Task: estimate the HSE06 with spin–orbit coupling result for electrons in β′-MoO3 in P21/c.
Answer: S (600 K, doping 1e+18 cm⁻³) -646 μV/K, S (600 K, doping 1e+19 cm⁻³) -448 μV/K, S (600 K, doping 1e+20 cm⁻³) -253 μV/K and S (600 K, doping 1e+21 cm⁻³) -80 μV/K

Q: What does HSE06 with spin–orbit coupling give for conduction electrons in Pb3GeO5 in #4?
A: The maximum power factor per unit relaxation time (PF/τ) at 300 K is 4.8 ×10¹⁰ W/(m K² s), the maximum power factor per unit relaxation time (PF/τ) at 600 K is 13 ×10¹⁰ W/(m K² s) and the maximum power factor per unit relaxation time (PF/τ) at 900 K is 22 ×10¹⁰ W/(m K² s).

Q: What does r2SCAN with spin–orbit coupling give for Ag2GeTeO6 in #146 (remark: The undoped crystal's own electrons and holes change the coefficient by 10 μV/K or more up to 10¹⁸ per cm³ at 600 K and up to 10¹⁹ at 900 K, and the second set's often at heavier doping and lower temperature too. Those values, of which some even have their sign reversed, hang on the gap, and on giving electrons and holes the same relaxation time. r2SCAN usually makes a gap too narrow. HSE06 gives these bands a gap of 1.97 eV)?
A: The thermoelectric power of the undoped crystal parallel to the a axis at 600 K is -544 μV/K, the thermoelectric power of the undoped crystal parallel to the a axis at 900 K is -372 μV/K, the intrinsic Scc(600 K) is -383 μV/K and the intrinsic Scc(900 K) is -269 μV/K.

Q: What does r2SCAN give for Sr2ZnO3 in #62 (T = 300 K)?
A: The median mean free path of heat-carrying phonons is 28 nm, the median group velocity vg of the heat carriers is 2.7 km s⁻¹ and the median lifetime of the phonons responsible for heat conduction is 9.0 ps.

Experimentally, Pb3Zn3WO6(PO4)2 (P321) has a volume of 13.79 Å³/atom (293 K, diffraction).
Task: estimate the r2SCAN result for Pb3Zn3WO6(PO4)2 in #150.
Answer: volume per atom 13.8 Å³ per atom

Q: What does r2SCAN+rVV10 give for ThP2S6 in #84?
A: The root-mean-square displacement of Th along one axis at 298 K is 0.112 Å, the root-mean-square displacement of P along one axis at 298 K is 0.118 Å and the root-mean-square displacement of S along one axis at 298 K is 0.141 Å.

Task: estimate the r2SCAN result for β-TaON in #14.
Answer: conduction band edge slope dE_c/dT at 300 K with fixed lattice parameters -0.04 meV/K, zero-point shift ΔE_CBM excluding lattice expansion -90 meV and fixed-lattice ΔE_CBM(300 K) -94 meV

Task: estimate the r2SCAN with spin–orbit coupling result for conduction electrons in CaGaTaO5 in #15.
Answer: S (900 K, doping 1e+18 cm⁻³) -696 μV/K, S (900 K, doping 1e+19 cm⁻³) -498 μV/K, S (900 K, doping 1e+20 cm⁻³) -308 μV/K and S (900 K, doping 1e+21 cm⁻³) -158 μV/K

Task: estimate the r2SCAN+U result for ErCrTeO6 in P-31c.
Answer: dNN(Te–O) 1.93 Å, dNN(Cr–O) 1.99 Å and dNN(Er–O) 2.27 Å

Task: estimate the r2SCAN result for YCoAl2 in #63.
Answer: vibrational Helmholtz energy A_vib at 50 K 39 meV/atom, vibrational Helmholtz energy A_vib at 100 K 37 meV/atom, vibrational Helmholtz energy A_vib at 200 K 22 meV/atom, vibrational Helmholtz energy A_vib at 298 K -2 meV/atom, vibrational Helmholtz energy A_vib at 600 K -118 meV/atom and vibrational Helmholtz energy A_vib at 1000 K -331 meV/atom

Q: What does r2SCAN with spin–orbit coupling give for Ta2Ru3Sn2 in #160 (remark: The undoped crystal's own electrons and holes change the coefficient by 10 μV/K or more up to 10¹⁹ per cm³ at 600 K and up to 10¹⁹ at 900 K, and the second set's often at heavier doping and lower temperature too. Those values hang on the gap, and on giving electrons and holes the same relaxation time. HSE06 gives these bands a gap of 0.84 eV)?
A: The intrinsic carrier conc. (T = 300 K) is 2.6e+15 per cm³, the intrinsic carrier conc. (T = 600 K) is 8.1e+17 per cm³ and the intrinsic carrier conc. (T = 900 K) is 8.7e+18 per cm³.

Task: estimate the r2SCAN result for LaAuO3 in #11.
Answer: La-projected mean phonon frequency 136 cm^-1, Au-projected mean phonon frequency 150 cm^-1 and O-projected mean phonon frequency 419 cm^-1

Q: What does r2SCAN give for K2PtC2 in #164?
A: The K-projected mean phonon frequency is 110 cm^-1, the Pt-projected mean phonon frequency is 100 cm^-1 and the C-projected mean phonon frequency is 646 cm^-1.

In the lab, Ba5Ta4O15 (P-3m1) shows a static permittivity of 30 (ceramic, at microwave frequencies).
Task: estimate the r2SCAN result for Ba5Ta4O15 in P-3m1.
Answer: total (electronic + ionic) dielectric constant 38.9

Q: What does r2SCAN+rVV10 give for Au2(SeO3)2(SeO4) in #36?
A: The Au-projected mean phonon frequency is 151 cm^-1, the Se-projected mean phonon frequency is 270 cm^-1 and the O-projected mean phonon frequency is 458 cm^-1.

Q: What does HSE06 give for HoMnO3 in Pnma?
A: The high-frequency dielectric constant is 4.92, the refractive index n is 2.22, the birefringence is 0.084, the reflectivity below the band gap is 0.143 and the clamped-ion polarisability is 7.58 Å³ per formula unit.